Simulation summary

[GGA-PBE] FePO4-II, -1% biaxial strain in the (001) plane: a-axis lattice constant = 5.254 angstrom, lattice constant b = 7.842 angstrom, lattice parameter c = 6.505 angstrom, mass density = 3.738 g/cm³, mean distance to the closest neighbouring atom = 1.608 angstrom, minimum first-shell distance around O = 1.533 angstrom [experiment: FePO4 (Cmcm): a = 5.231, b = 7.774, c = 6.333 Å (neutron powder diffraction, on the paper's own axes); unstrained FePO4 (ε, orthorhombic, CrVO4 type, Cmcm): density 3.86 g/cm³ (298 K, average of several determinations, X-ray crystal structure)]
[PET-OMat-S (machine-learned potential)] WRb2Cl6 (Fm-3m, cubic): atomic volume = 30 A^3/atom [experiment: volume 27.42 Å³/atom (293 K, diffraction)]
[GGA-PBE] SrHF (F-43m, cubic), -1.5% biaxial strain in the (001) plane: strain energy = 2.426 meV per atom, mean biaxial stress (tension positive) = -1.565 GPa
[PBE+D3(BJ)] Bi5AsSe3Te3 (P3m1, trigonal), +3% biaxial strain in the (0001) plane: lattice strain Δd/d_0 of the (0001) planes = -3.365 %
[GGA-PBE] NbMoNi4Al2 (P4/mmm): density of states within about 0.2 eV of the Fermi energy = 0.601 states/eV per atom
[GGA-PBEsol] Cr2SbCl (R-3m, rhombohedral): net spin moment = 2.0 Bohr magnetons per atom
[GGA-PBE] V2SeS (P-6m2): theoretical E_g = 0.0 eV
[SevenNet-l3i5 (machine-learned potential)] TiMo5N6 (P-3m1, trigonal): atomic volume = 10 A^3/atom
[r²SCAN] HfZrCN (Cm, monoclinic), +1% biaxial strain in the (010) plane: theoretical E_g = 0.0 eV
[r²SCAN] NbW3 (Fm-3m): atomic volume = 16 A^3/atom
[GGA-PBEsol] ZrHfO4 (Pc, monoclinic), +1% biaxial strain in the (010) plane: maximum distance from Hf to its first-shell neighbors = 2.225 angstrom, lattice strain Δd/d_0 of the (010) planes = -0.696 %
[r²SCAN] MgTaNbO6 (P-421m), -1.5% biaxial strain in the (100) plane: electron effective mass = 1.66 m_0
[GFN1-xTB (tight binding)] AlGa3As4 (Pmm2, orthorhombic): frequency of the lowest Γ-point optical mode (negative values denote imaginary frequencies) = 56.68 1/cm
[GGA-PBEsol] HfZr3S8 (P1): electron effective mass = 0.58 m_0
[r²SCAN] HfSnSiO6 (P2, monoclinic): theoretical E_g = 4.1 eV
[TPSS] AgLi3 (Fm-3m, cubic) (remark: doubtful: it includes the strain energy of another functional's geometry): energy relative to the P63/mmc phase = -3.95 meV per atom
[PBEsol+SOC] Sn2Au7Rb4 (R-3m, rhombohedral): density of states within about 0.4 eV of the Fermi energy = 0.266 states/eV per atom
[r²SCAN] BaCu3Ga4 (P4/mmm): density of states within about 0.2 eV of the Fermi energy = 0.428 states/eV per atom
[optB86b-vdW] P (Cmce): theoretical E_g = 0.0 eV [experiment: band gap 0.3 eV (black phosphorus, bulk)]
[r²SCAN] Ti2AlC MAX phase (P63/mmc): frequency of the lowest Γ-point optical mode (negative values denote imaginary frequencies) = 99.98 1/cm
[PBE+U] VCuCaF6 (P-31c, trigonal): a-axis lattice constant = 5.438 angstrom, lattice parameter c = 9.857 angstrom
[r²SCAN] B2 AgCd: atomic volume = 19 A^3/atom [experiment: volume 18.46 Å³/atom (diffraction)]
[optB88-vdW] InS, 2D sheet: electron affinity (EA) = 5.0 eV
[Stillinger-Weber (force field)] Cd5Hg3Te8 (Pm), +3% biaxial strain in the (010) plane, other dimensions held: strain energy = 17.73 meV per atom, mean biaxial stress (tension positive) = 2.650 GPa